DFT results

Experimentally, LaB6 (Pm-3m) at ambient pressure has a highest zone-centre phonon of 1256 cm⁻¹ (single crystal, A1g mode, highest of the Raman-active modes, Raman scattering). Within DFT-LDA, lanthanum hexaboride in Pm$\bar{3}$m (2 GPa) (remark: without LO-TO splitting) is found to have a highest zone-center phonon of 1310 cm⁻¹.
PrHg$_2$ in P6/mmm was studied in GGA-PBE (remark: not the ground state; without LO-TO splitting), where its highest zone-center phonon equals 114 cm⁻¹.
Within GGA-PBE, TiSnSe in P3m1 (remark: without LO-TO splitting) is found to have a highest zone-center phonon of 288 cm⁻¹.
NiCoCu$_4$Al$_6$ in P2/m was studied in SevenNet-l3i5 (machine-learned potential) (remark: without LO-TO splitting), where its highest zone-center phonon equals 460 cm⁻¹.
As measured, BaSi2 (orthorhombic, Pnma) has a highest zone-centre phonon of 486 cm⁻¹ (film, Raman microscopy). trigonal BaSi2 in P-3m1 (-4.5% biaxial strain in the (0001) plane, other dimensions held) was studied in revPBE (remark: without LO-TO splitting), where its highest zone-center phonon equals 462 cm⁻¹.
Within SevenNet-l3i5 (machine-learned potential), InGa$_6$N$_2$Sb$_5$ in R3m (remark: without LO-TO splitting) is found to have a highest zone-center phonon of 615 cm⁻¹.
Within PET-OMAD-S (machine-learned potential), InB2N3 in Cmc21 (-0.75% biaxial strain in the (100) plane) (remark: without LO-TO splitting) is found to have a highest zone-center phonon of 1048 cm⁻¹.
HfWN in P31m was studied in DFT-LDA (remark: without LO-TO splitting), where its highest zone-center phonon equals 656 cm⁻¹.
Within vdW-DF-cx, dhcp cobalt metal (remark: without LO-TO splitting) is found to have a highest zone-center phonon of 241 cm⁻¹.
Pb$_7$SSe$_3$Te$_3$ in Cm was studied in PET-OMAD-S (machine-learned potential) (remark: without LO-TO splitting), where its highest zone-center phonon equals 161 cm⁻¹.
C15 TiCo$_2$ was studied in EAM (force field) (remark: without LO-TO splitting), where its highest zone-center phonon equals 414 cm⁻¹.
As measured, unstrained ZrTiO4 (alloy, Pbcn) has a highest zone-centre phonon of 799 cm⁻¹ (Raman spectroscopy). Within GGA-PBEsol, zirconium titanate in I$\bar{4}$m2 (under biaxial strain of -3% in the (001) plane) (remark: without LO-TO splitting) is found to have a highest zone-center phonon of 715 cm⁻¹.
Within PET-MAD-S 1.6 (machine-learned potential), MoRu2Al in Fm-3m (remark: without LO-TO splitting) is found to have a highest zone-center phonon of 301 cm⁻¹.
As measured, HfO2 (P21/c) has a highest zone-centre phonon of 773 cm⁻¹ (Raman scattering). Within GGA-PBE, rutile HfO2 in P42/mnm (remark: without LO-TO splitting) is found to have a highest zone-center phonon of 771 cm⁻¹.
PdAg$_2$Sn in Fm$\bar{3}$m was studied in PET-OMat-S (machine-learned potential) (remark: without LO-TO splitting), where its highest zone-center phonon equals 141 cm⁻¹.
When BP (zinc blende, F-43m) is measured, the highest zone-centre phonon is 794 cm⁻¹ (300 K, Raman scattering). wurtzite BP in P63mc was studied in WC (remark: without LO-TO splitting), where its highest zone-center phonon equals 820 cm⁻¹.
Within GGA-PBEsol, tetragonal platinous sulfide (under biaxial strain of +1% in the (100) plane) (remark: without LO-TO splitting) is found to have a highest zone-center phonon of 463 cm⁻¹.
cadmium dichloride in R$\bar{3}$m (under +3% shear between [0001] and [1$\bar{1}$00]) was studied in MACE-MPA-0+D3(BJ) (machine-learned potential) (remark: without LO-TO splitting), where its highest zone-center phonon equals 230 cm⁻¹.
Within r2SCAN+rVV10, WMoTe$_4$ in P$\bar{6}$m2 (remark: without LO-TO splitting) is found to have a highest zone-center phonon of 292 cm⁻¹.
Within MACE-MPA-0 (machine-learned potential), BaSrZr$_2$O$_6$ in P4/mmm (remark: without LO-TO splitting) is found to have a highest zone-center phonon of 751 cm⁻¹.
A nanosheet of Al$_2$SeS (same cell size and shape as Ga$_2$SeS) was studied in GGA-PBEsol (remark: without LO-TO splitting), where its highest zone-center phonon equals 469 cm⁻¹.
antifluorite dirubidium sulfide in Fm$\bar{3}$m (under biaxial strain of -2% in the (001) plane) was studied in GGA-PBE (remark: without LO-TO splitting), where its highest zone-center phonon equals 147 cm⁻¹.
Within vdW-DF-cx, CaCl2-type calcium dibromide in Pnnm (under biaxial strain of +1.2% in the (100) plane) (remark: without LO-TO splitting) is found to have a highest zone-center phonon of 207 cm⁻¹.
Within RPBE, NaAgClBr in R3m (remark: without LO-TO splitting) is found to have a highest zone-center phonon of 147 cm⁻¹.
Mg$_2$PCl in R3m (under biaxial strain of -2.4% in the (0001) plane) was studied in MACE-MPA-0 (machine-learned potential) (remark: without LO-TO splitting), where its highest zone-center phonon equals 413 cm⁻¹.
MgAgAs-type LuNiSb (under biaxial strain of +1.2% in the (111) plane) was studied in GGA-PBEsol (remark: without LO-TO splitting), where its highest zone-center phonon equals 198 cm⁻¹.
Experiment gives unstrained WSe2 (P63/mmc) a highest zone-centre phonon of 310 cm⁻¹ (resonant Raman scattering). Within PBE+D3(BJ), 2H-WSe2 in P63/mmc (-2.25% biaxial strain in the (0001) plane, other dimensions held) (remark: without LO-TO splitting) is found to have a highest zone-center phonon of 312 cm⁻¹.
Within DFT-LDA, Al$_3$PAs$_2$ in I$\bar{4}$m2 (remark: without LO-TO splitting) is found to have a highest zone-center phonon of 428 cm⁻¹.
Within GGA-PBE, NiSb3 in Im-3 (on the lattice of RhSb3) (remark: without LO-TO splitting) is found to have a highest zone-center phonon of 194 cm⁻¹.
BaK$_3$ in Fm$\bar{3}$m was studied in r2SCAN meta-GGA (remark: without LO-TO splitting), where its highest zone-center phonon equals 80 cm⁻¹.
Within GGA-PBEsol, TaNbCN in P3m1 (under biaxial strain of -1.2% in the (10$\bar{1}$0) plane) (remark: without LO-TO splitting) is found to have a highest zone-center phonon of 697 cm⁻¹.
Within PET-OMat-S (machine-learned potential), Fe$_4$CoNi in Pm (remark: without LO-TO splitting) is found to have a highest zone-center phonon of 298 cm⁻¹.